Within DFT-PBE, Fe2Co2N [P4/mmm] is found to have a V/N of 11 Å^3/atom.
Within LAK, hexagonal TiCd2 [P6_3/mmc, hexagonal] is found to have a DOS within ~0.4 eV of E_F of 0.530 states/eV per atom, a spin polarisation near the Fermi level of 5.82 % and a largest local magnetic moment (spin contribution) of 1.168 μB.
Ti4VCN4 [Immm] (-1% biaxial strain in the (001) plane) was studied in DFT (r2SCAN), where its cell parameter a equals 2.961 Å, its lattice parameter b equals 4.173 Å, its c equals 15.08 Å, its mass density equals 5.533 g cm⁻³, its mean nearest-neighbor separation equals 2.087 Å and its minimum first-shell distance around Ti equals 2.087 Å.
In3Ga3P5As [P3m1] (+3% shear strain between [1-100] and [0001]) was studied in DFT-PBE, where its mean nearest-neighbor separation equals 2.459 Å, its minimum first-shell distance around In equals 2.528 Å and its first-shell In bond distance (max.) equals 2.649 Å.
hexagonal MoReS2Se2 [P-6m2, hexagonal] (+2.4% (0001) biaxial strain) was studied in PBE+D3(BJ), where its (0001) out-of-plane strain equals -2.010 %.
rhombohedral Y2ZnP2Br2 [R3m, rhombohedral] was studied in PET-OMat-S (machine-learned potential), where its second-order elastic constant C44 equals 10.17 GPa, its Voigt-Reuss-Hill Poisson ratio ν_VRH equals 0.352, its polycrystalline longitudinal elastic wave velocity v_l equals 3.552 km/s, its polycrystalline transverse sound velocity equals 1.697 km/s and its Debye temperature from elastic constants equals 186.9 K.
PdBr2 [R-3m] was studied in rev-vdW-DF2, where its V/N equals 24 Å^3/atom. Experiment gives PdBr2 (C2/c) a volume of 27.39 Å³/atom (diffraction).
Within DFT-PBE, monoclinic MoReC2Se2 [P2/m, monoclinic] is found to have a V/N of 16 Å^3/atom.
A sheet of WReS4 (+1% biaxial strain in its plane) was studied in SevenNet-0 (machine-learned potential), where its total energy per atom referenced to zero strain equals 2.626 meV/atom and its average in-plane stress (tensile positive) equals 1.407 N/m.
Within DFT-PBE, trigonal Ga3PAsSb [P3m1, trigonal] is found to have a V/N of 25 Å^3/atom.
Within DFT-PBE, rhombohedral Li2NbBiO6 [R3, rhombohedral] (-0.5% (0001) biaxial strain) is found to have a directionally averaged hole effective mass (harmonic mean) of 2.110 m_0.
orthorhombic In2B2PBi3 [Pmm2, orthorhombic] was studied in DFT-PBEsol, where its DOS within ~0.2 eV of E_F equals 0.392 states/eV per atom.
monoclinic SnSi3O8 [C2/m, monoclinic] was studied in DFT (r2SCAN), where its calculated min. direct gap equals 4.149 eV.
tetragonal CuGe3Se3Te [P4/mmm, tetragonal] was studied in MACE-MPA-0 (machine-learned potential), where its second-order elastic constant C44 equals 20.94 GPa, its Voigt-Reuss-Hill Poisson ratio ν_VRH equals 0.276, its polycrystalline longitudinal elastic wave velocity v_l equals 4.128 km/s, its polycrystalline transverse sound velocity equals 2.296 km/s and its Debye temperature from elastic constants equals 270.6 K.
WC-type molybdenum phosphide ((0001) plane strained biaxially by +3.6%, remaining dimensions unchanged) was studied in PET-MAD-S 1.6 (machine-learned potential), where its total energy per atom referenced to zero strain equals 46.89 meV/atom and its average in-plane stress (σ_xx + σ_yy)/2 (tensile > 0) equals 13.75 GPa.
Within DFT-PBE, trigonal CoAgAl [P3m1, trigonal] (+0.8% (0001) biaxial strain) is found to have a magnetic moment of 0.3 μ_B/atom.
Within DFT-PBE, monoclinic PtCoNi2Si4 [Pm, monoclinic] is found to have a mass density of 7.779 g cm⁻³, a mean nearest-neighbor separation of 2.313 Å, a cell parameter a of 5.243 Å, a lattice parameter b of 3.378 Å, a c of 5.832 Å and a lattice parameter β (conventional cell) of 90.13 °.
rhombohedral Ga2InN3 [R3, rhombohedral] was studied in HSE06@PBE, where its calculated min. direct gap equals 1.921 eV.
cubic Li6CdCl8 [Fm-3m, cubic] was studied in DFT-PBE, where its electron band mass equals 0.46 m_0.
tetragonal Zn2BTaAs4 [I-4, tetragonal] was studied in PET-MAD-S 1.6 (machine-learned potential), where its second-order elastic constant C44 equals 36.94 GPa.
Within PET-OMAD-S (machine-learned potential), monoclinic Mg2ZnSn2 [P2/c, monoclinic] is found to have a V/N of 23 Å^3/atom.
Ga5ScN6 [R3] was studied in GFN1-xTB (tight binding), where its bulk modulus K equals 102 GPa.
trigonal LaMg2Ge2 [P-3m1, trigonal] was studied in DFT-PBE, where its DOS within ~0.2 eV of E_F equals 0.548 states/eV per atom.
tetragonal Cr2Au [I4/mmm, tetragonal] was studied in optB88-vdW (remark: doubtful: it includes the strain energy of another functional's geometry), where its E_f equals 0.3 eV per atom.
A two-dimensional structure of GeSnSSe3 was studied in r2SCAN+SOC (remark: doubtful), where its ionisation energy equals 6.2 eV.
Within DFT-PBEsol, tetragonal Mn3PtO [P-4m2, tetragonal] ([110] axis strained uniaxially by -0.8%) is found to have a magnetic moment of 0.0 μ_B/atom.
hexagonal TiMoTe4 [P-6m2, hexagonal] (strained +1.5% in shear between [11-20] and [0001]) was studied in r2SCAN+SOC, where its DOS within ~0.2 eV of E_F equals 0.239 states/eV per atom.
tetragonal Ba2TiSnO6 [P4/mmm, tetragonal] ((001) plane strained biaxially by +4.5%, remaining dimensions unchanged) was studied in DFT-PBE (remark: doubtful), where its total energy per atom referenced to zero strain equals 51.05 meV/atom.
orthorhombic Ca3CdO4 [Cmmm, orthorhombic] ([100] axis strained uniaxially by -0.5%) was studied in DFT-PBEsol, where its first-shell Ca bond distance (max.) equals 2.381 Å and its avg. transverse strain ε_T equals 0.131 %.
Within DFT-PBEsol, cubic perovskite yttrium orthoaluminate is found to have a second-order elastic constant C44 of 152.7 GPa.
monoclinic Pt2PdTiSi4 [Pm, monoclinic] was studied in DFT-PBE, where its calculated VBM–CBM gap equals 0.0 eV.
Within DFT (LDA), orthorhombic Sr3HfNb2O9 [Cmmm, orthorhombic] (P = 2 GPa) is found to have a DOS within ~0.4 eV of E_F of 0.177 states/eV per atom.